Crystal & Space group & System & lab value & Theory & Remark & Result \\
\hline
monoclinic tantalum niobium oxide (TaNbO$_{5}$) & #11 & biaxial ε$_{∥}$ = +1.5%, (001) plane & - & DFT (PBE) & - & V/N 14.4 Å^3/atom \\
rhombohedral MoCo intermetallic & #166 & - & - & DFT (r2SCAN) & - & net magnetic moment μ 0.00 μB per atom \\
trigonal ytterbium manganese antimonide (YbMn$_{2}$Sb$_{2}$) & #164 & biaxial ε$_{∥}$ = -3%, (0001) plane & unstrained YbMn2Sb2 (trigonal CaAl2Si2-type, P-3m1): ordered moment = 3.6 μB (for Mn, neutron diffraction) & DFT (PBE) & - & highest spin magnetic moment among all atomic sites 3.382 μ_B \\
hexagonal palladium ruthenium nickel germanide (Pd$_{2}$RuNiGe$_{2}$) & #187 & - & - & DFT (PBEsol) & - & average DOS within approximately ±0.2 eV of the Fermi level 0.556 states/eV per atom \\
trigonal cadmium scandium telluride (CdSc$_{4}$Te$_{7}$) & #164 & - & - & PBE0 & - & calculated band gap E$_{g}$ 1.54 eV \\
As3N5 & Imm2 & - & - & DFT (r2SCAN) & - & D$_{calc}$ 5.385 g/cm³; average distance from each atom to its closest neighbor 1.812 Å; lattice parameter a 2.840 Å; cell length b 13.72 Å; lattice constant c 4.665 Å; mean radius of the first coordination shell around the arsenic site 1.848 Å \\
rhombohedral titanium nickel indium phosphide (Ti$_{2}$Ni$_{2}$InP) & #160 & - & - & DFT (r2SCAN) & - & Voigt–Reuss–Hill shear modulus 74.32 GPa; Hill Young's modulus E$_{H}$ 190.7 GPa; C$_{11}$ 242.0 GPa; C$_{12}$ 99.90 GPa; C$_{13}$ 96.07 GPa \\
rhombohedral Co$_{3}$Pd intermetallic & #166 & - & - & DFT (LDA) & - & net magnetic moment μ 1.31 μB per atom \\
orthorhombic AlB$_{7}$N$_{8}$ & #35 & -1% axial strain in the [100] direction & - & HSE06@PBE & - & calculated band gap E$_{g}$ 5.37 eV \\
orthorhombic tantalum vanadium oxide (TaV$_{3}$O$_{8}$) & #65 & - & - & DFT (PBEsol) & - & longest center-to-vertex distance in the Ta coordination polyhedron 1.997 Å \\
gamma-Nb4N3 & I4/mmm & +2.4% shear strain between [110] and [001] & - & PET-MAD-S 1.6 (machine-learned potential) & - & E(ε) − E(0) 0.599 meV per atom; shear stress 1.167 GPa \\
orthorhombic La$_{3}$Sc intermetallic & #44 & +1.2% axial strain in the [010] direction & - & DFT (r2SCAN) & - & V/N 34.6 Å^3/atom \\
willemite-II Si$_{3}$N$_{4}$ & - & - & Si3N4 (β, P63): formation enthalpy = -852 kJ/mol & PBE+D3 & doubtful: it includes the strain energy of another functional's geometry & formation energy per atom -1.07 eV atom⁻¹ \\
cubic LaAlO$_{3}$ & - & under an applied pressure of 3 GPa & LaAlO3 (R-3c) at ambient pressure: band gap = 5.6 eV (single crystal, optical measurement) & hybrid DFT (HSE06) & - & calculated smallest valence-to-conduction band gap at the same k-point 5.093 eV \\
VReS2Te2 & P-6m2 & -1.5% biaxial strain in the (0001) plane & - & rev-vdW-DF2 & - & V/N 19.8 Å^3/atom \\
fcc Ti & - & - & - & TPSS & - & C$_{44}$ 63.46 GPa \\
MoTi2VO8 & Cmm2 & - & - & rSCAN & - & average DOS within approximately ±0.4 eV of the Fermi level 0.267 states/eV per atom; electron spin polarization in an energy window around E$_{F}$ 95.30 %; highest spin magnetic moment among all atomic sites 1.507 μ_B \\
Si & - & - & volume = 20.02 Å³/atom (diffraction) & MEAM (force field) & - & V/N 20.0 Å^3/atom \\
monoclinic Bi$_{4}$AsTe$_{4}$I & #12 & biaxial ε$_{∥}$ = +1%, (100) plane & - & HSEsol & doubtful: the step to a band edge, which was taken from another method's bands, may not hold here & calculated band gap E$_{g}$ 0.00 eV \\
monoclinic magnesium cadmium zinc oxide (Mg$_{2}$CdZnO$_{4}$) & #12 & biaxial ε$_{∥}$ = +2%, (100) plane & - & DFT (PBEsol) & - & V/N 10.8 Å^3/atom \\
B2NAs & P-4m2 & -0.5% uniaxial strain along [001] & - & DFT (PBE) & - & V/N 9.6 Å^3/atom \\
Sr2HfTiO6 & P4/mmm & at 6 GPa & - & mBJ & doubtful & hole effective mass (harmonic mean over directions) 1.536 m0 \\
GaAl2BP4 & Pm & - & - & HSE03 & - & calculated band gap E$_{g}$ 1.38 eV \\
tetragonal barium strontium zirconium oxide (BaSrZr$_{2}$O$_{6}$) & #121 & - & - & WC & - & CBM effective mass 0.71 m0 \\